## ScAl3N4 (#156), substitutional Cd impurity at the Al site (CdAl) (site 1 of 3), site fraction 1/12
PBEsol results
lattice constant a: 3.220 Å
lattice constant c: 10.40 Å
mean distance from the doped site to its 4 nearest neighbours: 2.179 Å
change in volume per atom: 2.808 %

## FeCo3 (#123)
PBE results
lattice constant a: 2.506 Å
lattice constant c: 7.137 Å
density: 8.621 g/cm³
mean distance to the nearest neighbour: 2.481 Å
shortest distance between two atoms: 2.473 Å

## In3GaN4 (#215)
PBEsol results
lattice constant a: 4.857 Å

## Mg4Se3Te (#156)
PBEsol results
lattice constant a: 4.304 Å
lattice constant c: 13.87 Å

## Au
PBE results
lattice constant a: 4.155 Å
density: 18.23 g/cm³
mean distance to the nearest neighbour: 2.938 Å
mean distance from Au to its 12 nearest neighbours: 2.938 Å
experimental value: a = 4.08 Å (fcc), density = 19.32 g/cm³ (ccp, 293 K)

## W4SeTe7 (#156)
rVV10 results
lattice constant a: 3.565 Å
lattice constant c: 28.26 Å

## ZrWN2 (#174), substitutional Ti impurity at the Zr site (TiZr) (6-fold site), doped with 11.1% titanium
PBE results
lattice constant a: 5.272 Å
lattice constant c: 5.849 Å
mean distance from the doped site to its 6 nearest neighbours: 2.187 Å
change in volume per atom: -1.180 %

## In2Al2As3Sb (#160)
PBEsol results
lattice constant a: 4.232 Å
lattice constant c: 41.73 Å

## CoNi3Si8 (P4/mmm)
LDA results
lattice constant a: 3.768 Å
lattice constant c: 10.57 Å

## TaTi3Si4 (#47), substitutional As impurity at the Si site (AsSi) (site 2 of 2), doped with 6.25% arsenic
PBEsol results
lattice constant a: 3.553 Å
lattice constant b: 4.430 Å
lattice constant c: 7.463 Å
mean distance from the doped site to its 12 nearest neighbours: 2.838 Å
change in volume per atom: 1.369 %

## Ti2CN (P4/mmm)
PBE results
lattice constant a: 3.032 Å
lattice constant c: 4.290 Å
density: 5.126 g/cm³
mean distance to the nearest neighbour: 2.144 Å
shortest distance between two atoms: 2.144 Å

## Ge2As2Te5 (#164), substitutional Si impurity at the As site (SiAs), doped with 25% silicon
rev-vdW-DF2 results
lattice constant a: 4.116 Å
lattice constant c: 16.67 Å
mean distance from the doped site to its 6 nearest neighbours: 2.908 Å
change in volume per atom: -1.637 %

## HfZrTiSe6 (#156), substitutional Br impurity at the Se site (BrSe) (site 5 of 6), doped with 4.17% bromine
PBE+D3(BJ) results
lattice constant a: 3.643 Å
lattice constant c: 18.04 Å
mean distance from the doped site to its 3 nearest neighbours: 2.757 Å
change in volume per atom: 0.371 %

## CuPt-ordered Ga2PAs (R3m), Si substituting for Ga (next to 1 As and 3 P), 12.5% Si
PBEsol results
lattice constant a: 3.922 Å
lattice constant c: 19.15 Å
mean distance from the doped site to its 4 nearest neighbours: 2.356 Å
change in volume per atom: -0.392 %

## wurtzite GaP, substitutional Zn impurity at the Ga site (ZnGa), site fraction 1/18
PBEsol results
lattice constant a: 3.822 Å
lattice constant c: 6.329 Å
mean distance from the doped site to its 4 nearest neighbours: 2.335 Å
change in volume per atom: -0.363 %

## beta-MoTe2, substitutional As impurity at the Te site (AsTe) (site 2 of 4), doped with 12.5% arsenic
r²SCAN+D3(BJ) results
lattice constant a: 6.352 Å
lattice constant b: 3.471 Å
lattice constant c: 13.53 Å
mean distance from the doped site to its 3 nearest neighbours: 2.634 Å
change in volume per atom: -3.294 %

## LiAg2 (P-3m1)
PBE results
lattice constant a: 2.936 Å
lattice constant c: 6.801 Å

## MnSiN2 (#33), substitutional Ga impurity at the Si site (GaSi), site fraction 1/8
PBE results
lattice constant a: 5.288 Å
lattice constant b: 6.459 Å
lattice constant c: 5.074 Å
mean distance from the doped site to its 4 nearest neighbours: 1.934 Å
change in volume per atom: 0.883 %

## 4H-ZnS, substitutional Se impurity at the S site (SeS) (site 2 of 2), site fraction 1/16
LDA results
lattice constant a: 3.753 Å
lattice constant c: 12.30 Å
mean distance from the doped site to its 4 nearest neighbours: 2.378 Å
change in volume per atom: 1.016 %

## cubic Laves phase NaPt2
r2SCAN results
lattice constant a: 7.509 Å
experimental value: a = 7.482 Å (diffraction)

## Pb6SSe3Te2 (P3m1)
PBEsol results
lattice constant a: 4.370 Å
lattice constant c: 21.42 Å

## Sc3RuC4 (#71)
PBEsol results
lattice constant a: 3.283 Å
lattice constant b: 4.465 Å
lattice constant c: 12.27 Å
density: 5.246 g/cm³
mean distance to the nearest neighbour: 1.871 Å
shortest distance between two atoms: 1.429 Å
experimental value: a = 3.311, b = 4.489, c = 12.385 Å (293 K, diffraction, on the paper's own axes)

## Na2TaNbO6 (#225)
PBE results
lattice constant a: 7.954 Å
density: 5.488 g/cm³
mean distance to the nearest neighbour: 2.152 Å
mean distance from Na to its 12 nearest neighbours: 2.812 Å

## K4HgPAs (#160), substitutional Si impurity at the As site (SiAs), site fraction 1/4
PBEsol results
lattice constant a: 5.651 Å
lattice constant c: 27.35 Å
mean distance from the doped site to its nearest neighbour: 2.436 Å
change in volume per atom: 0.640 %